Simulation summary

triclinic CuC₆O₄N₈H₄ (P1̄, #2) by HSE06 → max. abs. magnetic moment per Cu atom (within atomic spheres) 0.75 μB
cubic Br1 Cu6 O8 Tl1 (Fm3̄m, #225) by HSE06 → max. abs. magnetic moment per Cu atom (within atomic spheres) 0.72 μB
tetragonal CuRh₂O₄ by HSE06 → max. abs. magnetic moment per Cu atom (within atomic spheres) 0.72 μB; vs lab value: ordered moment = 0.56 μB (tetragonally distorted spinel, powder, for Cu, 4 K, neutron scattering)
CaCuO2 (P4/mmm) by HSE06 → max. abs. magnetic moment per Cu atom (within atomic spheres) 0.64 μB; vs lab value: ordered moment = 0.51 μB (for Cu)
monoclinic Ba1 Cr1 Cs1 O4 (P2₁/m, #11) by HSE06 → max. abs. magnetic moment per Cr atom (within atomic spheres) 0.77 μB
triclinic Co3 Cu1 F12 Rb2 (P1̄, #2) by HSE06 → max. abs. magnetic moment per Co atom (within atomic spheres) 3.19 μB, max. abs. magnetic moment per Cu atom (within atomic spheres) 0.82 μB, max. abs. magnetic moment per F atom (within atomic spheres) 0.14 μB
CsSr2UO5 (Immm) by HSE06 → max. abs. magnetic moment per U atom (within atomic spheres) 0.88 μB
tetragonal Ba2 Mo1 O6 Sc1 (P4₂/mnm, #136) by HSE06 → max. abs. magnetic moment per Mo atom (within atomic spheres) 0.50 μB
trigonal Co1 Ge1 Ir1 O6 (P3̄1c, #163) by HSE06 → max. abs. magnetic moment per Co atom (within atomic spheres) 2.64 μB, max. abs. magnetic moment per Ir atom (within atomic spheres) 1.10 μB, max. abs. magnetic moment per O atom (within atomic spheres) 0.17 μB
TlMgMnBr5 (C2/c) by HSE06 → max. abs. magnetic moment per Mn atom (within atomic spheres) 4.43 μB
orthorhombic As3 Fe4 O21 (Cmm2, #35) by HSE06 → max. abs. magnetic moment per Fe atom (within atomic spheres) 3.88 μB, max. abs. magnetic moment per O atom (within atomic spheres) 0.59 μB
Li4VI6F (Cm) by HSE06 → max. abs. magnetic moment per V atom (within atomic spheres) 1.97 μB
monoclinic Li4 O6 Rh1 Zr1 (C2, #5) by HSE06 → max. abs. magnetic moment per Rh atom (within atomic spheres) 0.59 μB
orthorhombic Al1 Cr1 O4 (Cmmm, #65) by HSE06 → max. abs. magnetic moment per Cr atom (within atomic spheres) 1.07 μB
BaFe4InO7 (P21) by HSE06 → max. abs. magnetic moment per Fe atom (within atomic spheres) 3.75 μB, max. abs. magnetic moment per O atom (within atomic spheres) 0.20 μB
monoclinic Ce1 Cr1 F5 (C2/c, #15) by HSE06 → max. abs. magnetic moment per Cr atom (within atomic spheres) 3.11 μB, max. abs. magnetic moment per Ce atom (within atomic spheres) 0.94 μB
monoclinic Ba1 O16 Ti8 (C2/c, #15) by HSE06 → max. abs. magnetic moment per Ti atom (within atomic spheres) 0.58 μB
orthorhombic Ba1 Co1 F5 (P2₁2₁2₁, #19) by HSE06 → max. abs. magnetic moment per Co atom (within atomic spheres) 3.15 μB, max. abs. magnetic moment per F atom (within atomic spheres) 0.15 μB
tetragonal Cu2 F8 In1 K1 (I422, #97) by HSE06 → max. abs. magnetic moment per Cu atom (within atomic spheres) 0.81 μB
rhombohedral I8 Mg1 Mn3 (R3̄m, #166) by HSE06 → max. abs. magnetic moment per Mn atom (within atomic spheres) 4.63 μB
orthorhombic Nb1 Pd1 Rb2 S4 (Fddd, #70) by HSE06 → max. abs. magnetic moment per Pd atom (within atomic spheres) 0.44 μB
monoclinic Ag1 Cl4 Cs1 Mn1 (P2₁/m, #11) by HSE06 → max. abs. magnetic moment per Mn atom (within atomic spheres) 4.30 μB
tetragonal O4 Pt1 Rb4 (I4/m, #87) by HSE06 → max. abs. magnetic moment per Pt atom (within atomic spheres) 0.71 μB, max. abs. magnetic moment per O atom (within atomic spheres) 0.32 μB
rhombohedral Ca3 Mg1 Mn1 O6 (R3̄c, #167) by HSE06 → max. abs. magnetic moment per Mn atom (within atomic spheres) 2.61 μB